Computed values

* tetragonal Al1 Pd4 Sr2 Zn3 (P-4m2, #115), V_Zn^0 (5-fold site), 30 atoms per supercell: PBEsol DOS near EF (about ±0.4 eV) 0.373 states/eV per atom
* Fe1 Mo1 Ni1 Pt1, slab cut parallel to the (100) plane, thickness of about 7 Å, with substitution of the outermost Fe by Ru: r²SCAN (remark: doubtful) E_vac − EF 4.79 eV
* Ca2Ir4ZnGa3 (P-4m2), neutral Ga-on-Ir antisite (site 3 of 3), 30-atom cell: LDA DOS near EF (about ±0.4 eV) 0.446 states/eV per atom
* trigonal Pb2 S2 Sn1 Te1 (P-3m1, #164), (10-10)-oriented surface, 7.4-Å-thick slab: HSE06 surface energy per unit area 0.16 J m⁻²
* Hf4SiN2 (Cmcm), Ge substituting for Si, 1 in 4: r2SCAN+SOC (remark: doubtful: it includes the strain energy of another functional's geometry) substitution energy 0.19 eV
* monoclinic As2 Ga1 Se3 Y6 (C2/m, #12), V_Y^0 (next to 2 As, 1 Ga and 3 Se), 36-atom host supercell, chemical potentials taken from the elemental phases: r2SCAN+SOC (remark: doubtful: it includes the strain energy of another functional's geometry) formation energy 3.36 eV
* cubic Ca1 Cr1 H6 Na1 (F-43m, #216), Zn_Cr, 1/4 substitution: HISS theoretical largest spacing between adjacent energy levels near the Fermi level 2.320 eV, theoretical E_LUMO − E_HOMO 0.000 eV, total magnetization of the cell 10 μB, max. atomic spin moment ms 2.302 μB
* BaH2TeO2F4 (Pmn21), Bi substituting for Te, 1 in 4: HSE06 theoretical largest spacing between adjacent energy levels near the Fermi level 4.370 eV, theoretical E_LUMO − E_HOMO 1.609 eV, total magnetization of the cell 1 μB, max. atomic spin moment ms 0.167 μB [lab value: undoped BaH2TeO2F4 (Pmn21): optical gap = 5.9 eV]
* trigonal As2 Mg1 O6 (P-31m, #162), (11-20)-oriented surface, 9.6-Å-thick slab: PBEsol surface energy per unit area 1.34 J m⁻²
* Sc5IrNi4 (P4/mmm), (101) surface, 9.2 Å film: PBEsol surface energy per unit area 2.09 J m⁻²
* tetragonal Ag1 In1 S4 Zn2 (I-42m, #121), Hg_Zn, 1/10 substitution: MVS theoretical largest spacing between adjacent energy levels near the Fermi level 1.967 eV, theoretical E_LUMO − E_HOMO 1.967 eV [lab value: undoped Ag0.5In0.5ZnS2 (alloy): optical gap = 1.95 eV (solid solution of ZnS and AgInS2)]
* monoclinic As3 Ga2 In4 Sb3 (Pm, #6), Ga_As^0 (site 2 of 3), 24-atom host supercell, chemical potentials taken from the elemental phases: OFR2 (remark: doubtful: it includes the strain energy of another functional's geometry) formation energy 1.26 eV
* monoclinic Au5 Ga2 Ge2 (C2/m, #12), Zn_Ga, 1/6 substitution: PET-OMat-S (machine-learned potential) substitution energy 0.01 eV
* rhombohedral Ba1 Cu3 S3 (R-3, #148): r²SCAN DOS near EF (about ±0.4 eV) 0.641 states/eV per atom
* tetragonal Al2 Co1 Cu1 Ru2 (P4/mmm, #123), (110)-oriented surface, 8.2-Å-thick slab: PBEsol DOS near EF (about ±0.2 eV) 1.030 states/eV per atom
* orthorhombic Cu3 Ga1 La2 (Fmmm, #69), La_Ga^0, 36-atom host supercell, chemical potentials taken from the elemental phases: vdW-DF2 (remark: doubtful: it includes the strain energy of another functional's geometry) formation energy 2.78 eV